How well do first-principles methods describe LaRh6Ge4 (P-6m2)?

### Lattice constant c
| source | value | notes |
|---|---|---|
| r²SCAN | 3.886 Å | calculated |
| lab | 3.873 Å | X-ray diffraction |

### Lattice constant a
| source | value | notes |
|---|---|---|
| r²SCAN | 7.173 Å | calculated |
| lab | 7.158 Å | X-ray diffraction |